PET-OMat-S (machine-learned potential) gives Ir3MnN (Pm-3m) (remark: not the ground state) a bulk modulus K of 224 GPa. PET-OMat-S (machine-learned potential) predicts that NbScC2 (#166) has a bulk modulus K of 220 GPa. r2SCAN gives fcc Cu a bulk modulus K of 161 GPa. When it is measured, the bulk modulus is 138 GPa (fcc). SevenNet-0 (machine-learned potential) gives Ba2PTaO6 (#123) (remark: doubtful: it relaxed to a cell whose proportions differ from the given one's by over 8%) a bulk modulus K of 96 GPa. SevenNet-0 (machine-learned potential) predicts that ScIn3O6 (#146) has a bulk modulus K of 156 GPa. r2SCAN predicts that AlSc3N (#221) has a bulk modulus K of 116 GPa. PBE gives AlInAsSb (#25) (in the unit cell of InGaAsSb) a bulk modulus K of 47 GPa. PET-MAD-S 1.6+D3(BJ) (machine-learned potential) predicts that In2GaP2Sb (P3m1) has a bulk modulus K of 61 GPa. PBEsol gives Ga2Cd3O6 (#160) a bulk modulus K of 134 GPa. MACE-MPA-0 (machine-learned potential) predicts that Ru6MoTi (#187) has a bulk modulus K of 267 GPa. SevenNet-0 (machine-learned potential) predicts that Zn5MgS3Se3 (#156) has a bulk modulus K of 59 GPa. PET-OMAD-S (machine-learned potential) gives Al2InP2As (#44) a bulk modulus K of 72 GPa. MACE-MPA-0 (machine-learned potential) predicts that MoCrN2 (#194) has a bulk modulus K of 394 GPa. r2SCAN predicts that Al2HgSe4 (#227) has a bulk modulus K of 71 GPa. As measured, Al2HgSe4 (defect chalcopyrite, I-4) has a bulk modulus of 66 GPa. SevenNet-0 (machine-learned potential) gives TiLi2 (P63/mmc) a bulk modulus K of 69 GPa. SevenNet-0 (machine-learned potential) gives delafossite AlAuO2 (#166) a bulk modulus K of 178 GPa. PBEsol gives B1 InN a bulk modulus K of 167 GPa. Experimentally, it has a bulk modulus of 163 GPa (rock-salt, high-pressure phase, zero-pressure value, energy-dispersive XRD). SevenNet-0 (machine-learned potential) gives ZrSi5C3Ge3 (#156) a bulk modulus K of 115 GPa. r2SCAN gives Hg2CdSTe2 (#156) a bulk modulus K of 44 GPa. PET-OMat-S (machine-learned potential) gives WSnO5 (#6) a bulk modulus K of 119 GPa. PET-OMat-S (machine-learned potential) predicts that Cu2Pt2RhCo (#25) has a bulk modulus K of 191 GPa. MACE-MPA-0+D3(BJ) (machine-learned potential) predicts that Al2InSc2N5 (#139) has a bulk modulus K of 214 GPa. PBEsol gives cubic perovskite TiPbO3 (in the unit cell of BaTiO3) a bulk modulus K of 153 GPa. In experiments on unstrained TiPbO3 (tetragonal perovskite, P4mm), the bulk modulus is 82.4 GPa (powder, 298 K, Birch-Murnaghan fit, K0' fixed at 4, diamond-anvil X-ray diffraction). EAM (force field) gives Pt (Fm-3m) a bulk modulus K of 237 GPa. When Pt (Fm-3m) is measured, the bulk modulus is 282.7 GPa (298 K). MACE-MPA-0 (machine-learned potential) predicts that Sc2TaNbO8 (C2) has a bulk modulus K of 153 GPa. SevenNet-0 (machine-learned potential) gives LiHTe (Pmc21) a bulk modulus K of 19 GPa. PBEsol predicts that B1 ScN has a bulk modulus K of 214 GPa. In experiments on ScN (Fm-3m), the bulk modulus is 221 GPa (powder, synchrotron XRD in a diamond anvil cell to 53.9 GPa). PET-OMAD-S (machine-learned potential) gives HgCd2BeSe4 (#6) a bulk modulus K of 55 GPa. optB86b-vdW gives CoTi (#221) a bulk modulus K of 171 GPa. In experiments on it, the bulk modulus is 154 GPa. MACE-MPA-0 (machine-learned potential) predicts that IrCoSi2 (P21) has a bulk modulus K of 268 GPa. MACE-MPA-0 (machine-learned potential) gives Zn4CdMg3S8 (#6) a bulk modulus K of 61 GPa. r2SCAN predicts that GaScO3 (#221) has a bulk modulus K of 121 GPa.